First-principles data

Within SevenNet-0 (machine-learned potential), Nb$_6$GaSn (Pm$\bar{3}$, #200) is found to have an average volume per atom of 18.3 Å³ per atom.
Within optPBE-vdW, BaSrBi$_4$O$_{12}$ (C2/m, #12) ((001) plane strained biaxially by +1.6%) is found to have an effective mass of electrons of 0.42 mₑ.
Pd$_2$CuSn (P4/mmm, #123) (under 2 GPa pressure) was studied in SevenNet-l3i5 (machine-learned potential) (remark: without LO-TO splitting), where its top zone-centre optical mode equals 186 cm^-1.
Within TASK, PbSn$_2$ZnTe$_4$ (Pmm2, #25) (under 1.5 GPa pressure) is found to have a reflectance R at λ = 589 nm of 50.74 %, an imaginary refractive index (589 nm) of 2.777, an optical constant n at 193 nm of 1.152 and an imaginary refractive index (193 nm) of 1.502.
Within SevenNet-l3i5 (machine-learned potential), Nb$_5$Se$_4$ (I4/m, #87) (in the unit cell of Hf$_5$Se$_4$) is found to have an elastic modulus C$_{44}$ of 37.66 GPa, a Poisson's ratio from the Hill-averaged bulk and shear moduli of 0.188, a polycrystalline longitudinal sound velocity of 3.256 km/s, a speed of sound (shear waves, polycrystal) of 2.018 km/s and a Debye temperature from elastic constants of 236.9 K. In experiments on unstrained Nb5Se4 (I4/m), the Debye temperature is 298 K (polycrystal, calorimetric, low-temperature heat capacity).
half-Heusler ErNiSb (F$\bar{4}$3m, #216) ((110) plane strained biaxially by +2%) was studied in PBEsol+DMFT (remark: 4f levels left out), where its calculated band gap equals 0.00 eV.
Pb3O4 (Pbam) (-1% biaxial strain in the (001) plane) was studied in r²SCAN, where its direction-averaged hole mass m$_h$ (harmonic mean) equals 0.502 mₑ, its energy relative to the unstrained structure equals 0.923 meV per atom and its average in-plane stress (tensile positive) equals -0.893 GPa.
Ta$_3$Mo$_5$ (Imm2, #44) (under 4 GPa pressure) was studied in GGA-PBEsol, where its calculated band gap equals 0.00 eV.
La$_2$PtAs$_2$ (P6$_3$/mmc, #194) ((0001) biaxial strain, ε$_∥$ = +3%, ε$_⊥$ = 0) was studied in HSE, where its DOS within ~0.2 eV of E$_F$ equals 0.047 states/eV per atom.
Mn2RuIn (F-43m) was studied in MACE-MPA-0 (machine-learned potential), where its polycrystalline longitudinal sound velocity equals 4.363 km/s, its speed of sound (shear waves, polycrystal) equals 2.021 km/s and its Debye temperature from elastic constants equals 271.9 K.
Within r²SCAN, lead metastannate (PbSnO$_3$) (Pm$\bar{3}$m, #221) (in the unit cell of PbTiO$_3$) is found to have an effective mass of electrons of 0.30 mₑ.
Within r²SCAN, germanium(IV) sulfide (GeS$_2$) (P2$_1$/c, #14) is found to have an effective mass of electrons of 1.18 mₑ.
Pb$_4$Sn$_3$Te$_7$ (R3m, #160) ((0001) biaxial strain, ε$_∥$ = -3.6%, ε$_⊥$ = 0) was studied in r²SCAN, where its average distance from each atom to its closest neighbor equals 3.143 Å, its min. Pb–1NN distance equals 3.180 Å and its largest Pb–ligand distance in the first coordination shell equals 3.196 Å.
Within rVV10, C$_{24}$H$_{16}$F$_4$I$_2$N$_2$ (P$\bar{1}$, #2) (+1.2% uniaxial deformation along [010]) (remark: doubtful) is found to have a direction-averaged hole mass m$_h$ (harmonic mean) of 3.345 mₑ.
Within r²SCAN, LaAuSeSO8 (P3m1) is found to have a theoretical density of 4.980 g/cm³, an average distance from each atom to its closest neighbor of 1.720 Å, a lattice constant a of 5.336 Å, a c-axis lattice parameter of 7.776 Å and an avg. NN distance at the Au site (6 neighbors) of 2.502 Å.
Within rigid-ion Morse (force field), Zn$_2$NiO$_3$ (P$\bar{3}$m1, #164) is found to have an elastic modulus C$_{44}$ of 110.6 GPa, a Poisson's ratio from the Hill-averaged bulk and shear moduli of 0.251, a polycrystalline longitudinal sound velocity of 6.905 km/s, a speed of sound (shear waves, polycrystal) of 3.982 km/s and a Debye temperature from elastic constants of 630.5 K.
NaAgPbSe$_2$ (P2/c, #13) was studied in BEEF-vdW, where its calculated minimum direct band gap equals 1.754 eV.
Ag$_2$I$_4$BrCl (Pm, #6) was studied in PET-OMAD-S+D3(BJ) (machine-learned potential), where its Voigt–Reuss–Hill shear modulus equals 6.57 GPa, its E$_{Hill}$ equals 17.63 GPa, its Poisson's ratio from the Hill-averaged bulk and shear moduli equals 0.343, its polycrystalline longitudinal sound velocity equals 2.191 km/s, its speed of sound (shear waves, polycrystal) equals 1.072 km/s and its Debye temperature from elastic constants equals 114.8 K.
Zr$_3$Rh$_2$Cu (P4/mmm, #123) was studied in SevenNet-0 (machine-learned potential), where its average volume per atom equals 18.0 Å³ per atom.
YCo$_2$In (Pmma, #51) was studied in PBEsol+DMFT, where its largest persistent d-electron local moment in the paramagnet equals 0.914 Bohr magnetons, its max. d-shell μ$_{inst}$ equals 1.630 Bohr magnetons and its mass enhancement factor equals 2.427.
Within r2SCAN+rVV10, BaSrScTiO$_6$ (F$\bar{4}$3m, #216) is found to have a DOS within ~0.2 eV of E$_F$ of 0.598 states/eV per atom.
Within HSE, HfNb4Se7Te3 (P3m1) is found to have a calculated band gap of 0.00 eV.
Within HSE, NaGaTe2 (P-4m2) (+1% biaxial strain in the (001) plane, other dimensions held) is found to have an average distance from each atom to its closest neighbor of 2.766 Å, a min. Te–1NN distance of 2.662 Å and a largest Te–ligand distance in the first coordination shell of 2.662 Å.
Within GGA-PBE, Zr$_4$Co$_3$As$_6$P$_2$ (P$\bar{4}$m2, #115) is found to have a maximum local spin moment of 0.760 Bohr magnetons.